Calculated properties

1. B1 CTa: r2SCAN shear modulus 232 GPa, Young's modulus 567 GPa; vs experiment: shear modulus = 216 GPa (room-temperature experiment of Brown et al. 1966), Young's modulus = 560 GPa
2. C2MnY (space group No. 63): r2SCAN shear modulus 118 GPa, Young's modulus 289 GPa
3. KAuGa (space group P213): r2SCAN shear modulus 6 GPa, Young's modulus 16 GPa
4. C5HfZr5 (space group No. 12): r2SCAN shear modulus 145 GPa, Young's modulus 352 GPa